Benchmark for Cu(ClO4)2·8H2O (P21/c)

Volume: calculated: r2SCAN+rVV10 9.4 Å³/atom | measured: 9.87 Å³/atom (273 K, diffraction)